* L10 FeNi: PBEsol (remark: not the ground state) volumetric mass density 8.967 g/cm3, mean nearest-neighbour distance 2.455 Å, unit-cell parameter a 2.455 Å, unit cell dimension c 3.518 Å, average nearest-neighbor distance at the 12-coordinate Ni site 2.466 Å [experiment: a = 2.533, c = 3.582 Å (tetrataenite, tetraauricupride type, primitive tetragonal cell, Z=1); FeNi (tetrataenite, P4/mmm): density = 8.275 g/cm³ (calculated from cell)]
* Mg3HgSe2Te2 (Amm2): HSE06 volumetric mass density 4.687 g/cm3, mean nearest-neighbour distance 2.657 Å, unit-cell parameter a 4.432 Å, length of lattice vector b 8.830 Å, unit cell dimension c 12.43 Å, average nearest-neighbor distance at the 4-coordinate Mg site 2.689 Å
* CoInMn2N (P4/mmm): PBEsol volumetric mass density 8.816 g/cm3, mean nearest-neighbour distance 2.062 Å, unit-cell parameter a 3.783 Å, unit cell dimension c 3.917 Å, average nearest-neighbor distance at the 2-coordinate Co site 1.958 Å
* CS2 (Cmce): HSE06+D3 volumetric mass density 1.429 g/cm3, mean nearest-neighbour distance 1.542 Å, unit-cell parameter a 6.614 Å, length of lattice vector b 5.558 Å, mean distance between the S site and its first-shell neighbors 1.542 Å [experiment: density = 1.554 g/cm³, a = 6.344, b = 5.524, c = 8.997 Å (single crystal, 143 K, single-crystal X-ray diffraction, on the paper's own axes)]
* Zn2PN3 (Cmce): r²SCAN volumetric mass density 5.602 g/cm3, mean nearest-neighbour distance 1.750 Å, unit-cell parameter a 5.190 Å, length of lattice vector b 9.467 Å, unit cell dimension c 9.833 Å, mean distance between the Zn site and its first-shell neighbors 2.325 Å
* IrRu7 (Fm-3m): PBEsol volumetric mass density 13.90 g/cm3, mean nearest-neighbour distance 2.668 Å, unit-cell parameter a 7.547 Å, average nearest-neighbor distance at the 12-coordinate Ru site 2.668 Å
* AsCuSe4 (C2/m): r2SCAN+D3(BJ) volumetric mass density 6.422 g/cm3, mean nearest-neighbour distance 2.536 Å, unit-cell parameter a 11.60 Å, length of lattice vector b 3.750 Å, unit cell dimension c 6.439 Å, interaxial angle β in the conventional cell 123.0 deg
* Hf4PtGa (I422): r²SCAN volumetric mass density 13.89 g/cm3, mean nearest-neighbour distance 2.777 Å, unit-cell parameter a 6.623 Å, unit cell dimension c 5.334 Å, average nearest-neighbor distance at the 15-coordinate Hf site 3.220 Å
* Ba2Bi2Pb (Cmc21): HSE06 volumetric mass density 7.212 g/cm3, mean nearest-neighbour distance 3.274 Å, unit-cell parameter a 4.887 Å, length of lattice vector b 22.05 Å, unit cell dimension c 7.693 Å, average nearest-neighbor distance at the 4-coordinate Pb site 3.241 Å
* PbBrCl (Cmmm): r²SCAN volumetric mass density 4.963 g/cm3, mean nearest-neighbour distance 2.939 Å, unit-cell parameter a 9.483 Å, length of lattice vector b 10.13 Å, unit cell dimension c 4.494 Å, average nearest-neighbor distance at the 6-coordinate Pb site 2.968 Å
* Pb6Se8Si (F-43m): HSE06 volumetric mass density 5.266 g/cm3, mean nearest-neighbour distance 2.594 Å, unit-cell parameter a 13.39 Å, mean distance between the Se site and its first-shell neighbors 2.635 Å
* MgAlInHfO6 (R3): r²SCAN volumetric mass density 6.671 g/cm3, mean nearest-neighbour distance 1.979 Å, unit-cell parameter a 5.193 Å, unit cell dimension c 14.09 Å, average nearest-neighbor distance at the 6-coordinate In site 2.189 Å
* Nb3Pb2Ti3 (R32): r²SCAN volumetric mass density 9.217 g/cm3, mean nearest-neighbour distance 2.732 Å, unit-cell parameter a 7.515 Å, unit cell dimension c 9.245 Å, average nearest-neighbor distance at the 12-coordinate Pb site 2.978 Å
* Fe2O4Zn (I41/amd): PBEsol (remark: doubtful) volumetric mass density 5.484 g/cm3, mean nearest-neighbour distance 1.971 Å, unit-cell parameter a 5.846 Å, unit cell dimension c 8.545 Å, average nearest-neighbor distance at the 6-coordinate Fe site 2.004 Å [experiment: Fe2O4Zn (franklinite, spinel, Fd-3m): density = 5.3 g/cm³ (natural mineral, some Mn substitution, from specific gravity)]
* Au5MnSb (P4/mmm): PBEsol volumetric mass density 14.62 g/cm3, mean nearest-neighbour distance 2.837 Å, unit-cell parameter a 3.998 Å, unit cell dimension c 8.252 Å, mean distance between the Au site and its first-shell neighbors 2.849 Å
* AlC2Nb4Ru (P-6m2): r²SCAN volumetric mass density 7.665 g/cm3, mean nearest-neighbour distance 2.339 Å, unit-cell parameter a 3.091 Å, unit cell dimension c 13.71 Å, average nearest-neighbor distance at the 3-coordinate Nb site 2.182 Å
* Au2GeMgSe4 (I-42m): r²SCAN volumetric mass density 6.567 g/cm3, mean nearest-neighbour distance 2.479 Å, unit-cell parameter a 5.876 Å, unit cell dimension c 11.82 Å, average nearest-neighbor distance at the 4-coordinate Au site 2.593 Å
* MnO6Sc2V (R3): r²SCAN volumetric mass density 4.440 g/cm3, mean nearest-neighbour distance 1.994 Å, unit-cell parameter a 5.213 Å, unit cell dimension c 13.91 Å, average nearest-neighbor distance at the 6-coordinate Mn site 2.120 Å
* C4SiTa2Ti (R3m): r²SCAN volumetric mass density 9.789 g/cm3, mean nearest-neighbour distance 2.135 Å, unit-cell parameter a 3.074 Å, unit cell dimension c 30.22 Å, average nearest-neighbor distance at the 6-coordinate Ti site 2.191 Å
* La2ScLuO6 (Pm): PBEsol volumetric mass density 6.170 g/cm3, mean nearest-neighbour distance 2.128 Å, unit-cell parameter a 6.226 Å, length of lattice vector b 4.010 Å, unit cell dimension c 6.622 Å, interaxial angle β in the conventional cell 104.9 deg
* FeNa3O4 (I4/mmm): HSE06 (remark: not the ground state) volumetric mass density 2.951 g/cm3, mean nearest-neighbour distance 2.036 Å, unit-cell parameter a 5.688 Å, unit cell dimension c 6.566 Å, mean distance between the Na site and its first-shell neighbors 2.538 Å
* NbNiSi (P4/nmm): r²SCAN volumetric mass density 7.386 g/cm3, mean nearest-neighbour distance 2.413 Å, unit-cell parameter a 3.551 Å, unit cell dimension c 6.407 Å, shortest distance between nickel and a neighbouring atom 2.297 Å
* Cd2S2SnTe (P3m1): r²SCAN volumetric mass density 6.122 g/cm3, mean nearest-neighbour distance 2.823 Å, unit-cell parameter a 4.092 Å, unit cell dimension c 10.01 Å, average nearest-neighbor distance at the 6-coordinate Cd site 2.846 Å
* F6MnNa2 (P-31m): PBEsol volumetric mass density 3.169 g/cm3, mean nearest-neighbour distance 1.923 Å, unit-cell parameter a 5.351 Å, unit cell dimension c 4.542 Å, average nearest-neighbor distance at the 6-coordinate Na site 2.307 Å